formula & space group & system & theory & result & expt. \\
\hline
CSiSn$_{2}$ & P$\bar{4}$m2 & - & DFT-PBEsol & ΔE$_{f}$ 0.66 eV atom⁻¹ & - \\
WMoS4 & Pm & -0.5% biaxial strain in the (001) plane & HSE06@PBE & calculated E$_{g}$ 1.36 eV & unstrained WMoS4 (alloy, P63/mmc): band gap 1.4 eV (photoluminescence at ambient conditions) \\